DFT results

| Compound | Symmetry | Case | Theory | Remark | Result | experiment |
|---|---|---|---|---|---|---|
| SiO2 (silicon dioxide) | P21 | - | r²SCAN+rVV10 | - | enthalpy of formation -3.0 eV/atom | SiO2 (α-tridymite): formation enthalpy -909.06 kJ/mol (298 K) |
| KTaO3 (KTO) | Pm-3m | - | r²SCAN+rVV10 | - | electron density-of-states effective mass 1.753 m0; smallest principal value of the conduction-band effective mass tensor 0.45 m0; heaviest principal electron mass 0.45 m0; energy separation to the next conduction band at the CBM 0.00 eV; valence-band DOS effective mass 7.512 m0; mh* along the lightest direction 1.995 m0 | electron mass 0.8 m_e (perovskite, density-of-states, Seebeck coefficient) |
| Li2WO4 (lithium tungsten oxide) | I41/amd | - | HSE | - | computed min. direct gap 5.69 eV; computed SOC-corrected band gap 5.52 eV | Li2WO4 (R-3): optical gap 4.1 eV (direct allowed Tauc fit, UV-Vis Kubelka-Munk Tauc plot) |
| BaPb3Se4 | I4/mmm | - | r²SCAN+rVV10 | - | effective hole mass mh* along the direction of largest mass 0.23 m0; splitting between the top two valence bands at the VBM 0.33 eV; smallest splitting between the lowest and next conduction bands near the conduction band minimum 0.11 eV; minimum VB1–VB2 splitting over states near the VBM 0.14 eV; max(⟨me*⟩, ⟨mh*⟩) 0.21 m0 | - |
| SbCl3 (antimony(III) chloride) | R3c | - | PBE+D3 | - | smallest principal value of the conduction-band effective mass tensor 0.81 m0; heaviest principal electron mass 1.06 m0; electron density-of-states effective mass 4.96 m0; energy separation to the next conduction band at the CBM 0.44 eV; smallest splitting between the lowest and next conduction bands near the conduction band minimum 0.00 eV; mh* along the lightest direction 0.70 m0 | - |
| ordered Ba0.5Ca0.5ZrO3 | Imm2 | - | DD-r²SCANH with spin-orbit coupling | - | DD-r²SCANH Eg(min. direct) − Eg(fundamental) 0.05 eV | - |
| B2O6ZnZr | R-3 | - | r²SCAN+rVV10 | - | calculated density 4.63 g/cm³; energy relative to competing phases 51 meV atom⁻¹; energy of cohesion 6.51 eV/atom | - |
| K2Te3 (potassium tritelluride) | Immm | - | r²SCAN with spin-orbit coupling | - | r2SCAN spin splitting at the valence band maximum 0.000 meV; αR (VBM, r2SCAN) 0.00 eV Å; spin splitting at the bottom of the conduction band with the r2SCAN meta-GGA 0.000 meV; CBM Rashba splitting parameter calculated with r²SCAN 0.00 eV Å; r2SCAN VBM valley splitting 0.000 meV | - |
| Al3CuLi2 | P63/mmc | - | r²SCAN, for the best-conducting or the mean polarisation | - | lowest plasmon resonance energy (max-conductivity or avg. polarization) 13.96 eV | - |
| TaH (tantalum monohydride) | Cccm | - | r²SCAN | - | atomic volume 10 A^3/atom | - |
| β-dipotassium carbonate | C2/c | - | HSE | - | computed min. direct gap 5.52 eV; calculated density 2.38 g/cm³ | K2CO3 (P21/c): density 2428 kg/m³, or 2.428 g/cm³ (293 K) |
| Br4Hf2N2Pt | C2/m | - | r²SCAN+rVV10 | - | net spin moment 0.0 μB per atom | - |
| HfGeO4 | I41/a | - | r²SCAN | - | computed band gap 5.0 eV | - |
| HgNbO3 | I4122 | gap: HSE06 | the Bethe-Salpeter equation (on r²SCAN's bands, from HSE06's gap) | - | first bright exciton energy (based on the HSE06 gap) 3.63 eV | - |
| GeO2 (germania) | P41212 | - | r²SCAN+rVV10 | - | atomic volume 14 A^3/atom | GeO2 (P42/mnm): volume 9.23 Å³/atom (diffraction) |
| cristobalite-type boron arsenate | I-4 | - | r²SCAN | - | effective hole mass mh* along the direction of largest mass 3.46 m0; splitting between the top two valence bands at the VBM 0.30 eV; smallest splitting between the lowest and next conduction bands near the conduction band minimum 2.98 eV; minimum VB1–VB2 splitting over states near the VBM 0.00 eV | - |
| AgAlAs2K2 | Ibam | - | r²SCAN+rVV10 | - | computed min. direct gap 1.19 eV | - |
| InRuY2 | Fm-3m | - | r²SCAN | - | net spin moment 0.0 μB per atom | - |
| NaVO3 (sodium trioxovanadate(V)) | Pc | - | DD-RSH-CAM | - | computed band gap 3.8 eV | NaVO3 (C2/c): band gap 3.1 eV (powder, 295 K, diffuse reflectance) |
| Cl4FInZr | C2/m | - | r²SCAN+rVV10 with independent particles and G0W0's gap | - | ε∞ (IPA) 3.57 | - |
| Br2Cl2GePb | P1 | - | r²SCAN+rVV10 | without LO-TO splitting | highest optical phonon frequency at Γ 252 1/cm | - |
| InSeCl (indium selenide chloride) | R3m | - | HSE | - | computed band gap 2.5 eV | - |
| Na2CaSiO4 (sodium calcium orthosilicate) | I-4 | - | r²SCAN | - | low-frequency dielectric constant 6 | - |
| BiSeCl (bismuth selenochloride) | Pnma | - | r²SCAN+rVV10 | - | calculated density 6.30 g/cm³; energy relative to competing phases 30 meV atom⁻¹; energy of cohesion 2.98 eV/atom | - |